First-principles data

We ran PBEsol on Ti4CN3 (Pm-3m) and found that its volume is 9.4 A^3/atom.

In experiments on Cu2O (Pn-3m) at ambient pressure, the volume is 12.97 Å³/atom (diffraction). When cuprous oxide (Pn-3m, #224) (pressure: 8 GPa) is calculated with r2SCAN, the volume is 12.2 A^3/atom.

Measurements on LiAg (Pm-3m) find a volume of 15.90 Å³/atom (diffraction). We ran PBE+D3 on CsCl-type LiAg (Pm-3m) and found that its volume is 14.9 A^3/atom.

When MgZnO2 (R-3m) is calculated with PET-OMAD-S (machine-learned potential), the volume is 9.5 A^3/atom.